{"compound": "Ag1 Al2 Cu1", "space_group": "P4/mmm", "method": "EAM (force field)", "remark": "doubtful: it relaxed to a cell whose proportions differ from the given one's by over 8%", "bulk elastic modulus [GPa]": 121}
{"compound": "cubic BAs", "experiment": "bulk modulus = 148 GPa (zinc blende)", "method": "DFT-PBE", "bulk elastic modulus [GPa]": 132}
{"compound": "Al1 Ga2 N3", "space_group": "I-4m2", "method": "DFT-PBEsol", "bulk elastic modulus [GPa]": 193}
{"compound": "B2NP", "space_group": "P3m1", "system": "+3.6% shear strain between [11-20] and [1-100]", "method": "DFT-PBEsol", "bulk elastic modulus [GPa]": 218}
{"compound": "delafossite CuAlO2", "space_group": "R-3m", "experiment": "bulk modulus = 200 GPa (high-pressure X-ray diffraction)", "method": "DFT (LDA)", "bulk elastic modulus [GPa]": 199}
{"compound": "Li3Cu", "space_group": "Pm-3m", "method": "DFT-PBEsol", "bulk elastic modulus [GPa]": 28}
{"compound": "S1 Se1 Zn2", "space_group": "P3m1", "method": "DFT-PBEsol", "bulk elastic modulus [GPa]": 71}
{"compound": "Al1 Nb1 Ni1 Ru1", "space_group": "P4mm", "method": "DFT-PBEsol", "bulk elastic modulus [GPa]": 204}